Q: What does r2SCAN+rVV10 give for SnCdZnO3 (P-3m1)?
A: The cell volume per atom is 12.7 Å3/atom.

Q: What does HSE06 give for AgInSe2 (silver indium selenide) (R-3m)?
A: The cell volume per atom is 22.7 Å3/atom.
In the lab, AgInSe2 (I-42d) shows a volume of 27.27 Å³/atom (diffraction).